DFT results

| Formula | Symmetry | System | lab value | Theory | Remark | Volume [Å³ per atom] |
|---|---|---|---|---|---|---|
| clinoenstatite-type MgGeO3 | - | +2.4% uniaxial strain along [001] | unstrained MgGeO3 (C2/c): volume = 10.88 Å³/atom (293 K, diffraction) | DFT (LDA) | - | 10.8 |
| NiAgAl2 | R3m | +1.5% biaxial strain in the (0001) plane | - | DFT-PBEsol | - | 14.8 |
| FeB-type TiB | - | -0.8% biaxial strain in the (001) plane | unstrained TiB (Pnma): volume = 10.67 Å³/atom (diffraction) | DFT-PBEsol | - | 10.3 |
| CuBiSeCl2 | Cmcm, No. 63 | - | - | PET-MAD-S 1.6+D3(BJ) (machine-learned potential) | - | 22.4 |
| MoGeO4 | Cmmm, No. 65 | - | - | DFT (LDA) | - | 10.0 |
| 1T-TiSe2 | - | at 4.5 GPa | TiSe2 (P-3m1) at ambient pressure: volume = 21.80 Å³/atom (diffraction) | DFT (LDA) | - | 18.4 |
| ordered Cd0.5Hg0.5S0.5Te0.5 | R3m, No. 160 | +3% biaxial strain in the (0001) plane | - | DFT-PBE | - | 32.6 |
| Sn2C3Si3 | Cm, No. 8 | +1.5% uniaxial strain along [001] | - | DFT-PBEsol | - | 15.2 |
| ordered Hf0.5Zr0.5O2 | P-4m2, No. 115 | - | - | DFT-PBEsol | - | 10.9 |
| monoclinic BaBiO3 | C2/m, No. 12 | - | volume = 16.35 Å³/atom (diffraction) | PET-OMAD-S (machine-learned potential) | - | 16.4 |
| Ba2NbSnO6 | P4/mmm | - | - | DFT-PBE | - | 15.5 |
| CeB6 | Pm-3m, No. 221 | - | volume = 10.16 Å³/atom (338 K, diffraction) | DFT (LDA) | - | 9.5 |
| Hf3NbO8 | P2/m | - | - | DFT-PBEsol | - | 12.2 |
| InAu3O2 | Pmma | - | - | SevenNet-0 (machine-learned potential) | - | 18.1 |
| β-tin Ge | - | - | Ge (Fd-3m): volume = 22.64 Å³/atom (298 K, diffraction) | GFN1-xTB (tight binding) | - | 19.2 |
| TiV4Si3 | I4/mcm | -1.5% biaxial strain in the (001) plane | - | DFT-PBE | - | 13.2 |
| HfVO4 | I-4m2, No. 119 | - | - | DFT-PBE | - | 12.7 |
| KLi3Fe4F12 | Pm | - | - | PBE+U | - | 12.3 |
| ordered W0.25Mo0.75N | P-3m1, No. 164 | +1.5% biaxial strain in the (0001) plane | - | DFT-PBE | - | 10.3 |
| NaBiHf2O6 | R3, No. 146 | - | - | MACE-MPA-0 (machine-learned potential) | - | 13.8 |
| Y-123 (YBa2Cu3O7) | - | -0.5% biaxial strain in the (001) plane | unstrained YBa2Cu3O7 (Pmmm): volume = 13.24 Å³/atom (diffraction) | PET-MAD-S 1.6 (machine-learned potential) | - | 13.2 |
| graphite (C) | P6_3/mmc, No. 194 | -2.4% biaxial strain in the (0001) plane | unstrained C (P63/mmc): volume = 8.82 Å³/atom (diffraction) | GFN1-xTB (tight binding) | - | 8.2 |
| Sr2HfNbO6 | P4/mmm | at 3 GPa | - | SevenNet-0 (machine-learned potential) | - | 13.7 |
| β′-AgZn | Pm-3m, No. 221 | +1% uniaxial strain along [111] | unstrained AgZn (Pm-3m): volume = 15.72 Å³/atom (diffraction) | PET-OMat-S (machine-learned potential) | - | 16.2 |
| Co4Nb4Ge7 | I4/mmm, No. 139 | - | - | DFT-PBE | - | 14.4 |
| CdSiN2 | R3m, No. 160 | at 4 GPa | - | rSCAN | - | 11.9 |
| Fe2Co4InSi | R-3m, No. 166 | - | - | MACE-MPA-0 (machine-learned potential) | - | 12.2 |
| RuCo3Si4 | R3, No. 146 | +3% biaxial strain in the (10-10) plane | - | MACE-MPA-0 (machine-learned potential) | - | 11.9 |
| ordered Ge0.625Sn0.375 | P3m1, No. 156 | -2% biaxial strain in the (11-20) plane | - | PBE+D3 | - | 27.5 |
| Ba2LaTaO6 | R-3, No. 148 | +3% biaxial strain in the (0001) plane | - | DFT-PBE | - | 17.0 |
| GeSi4C7 | P-6, No. 174 | - | - | GFN1-xTB (tight binding) | doubtful: it relaxed to a cell whose proportions differ from the given one's by over 8% | 15.1 |
| CrNbCSi | R3m, No. 160 | +1% biaxial strain in the (0001) plane | - | DFT-PBEsol | - | 12.3 |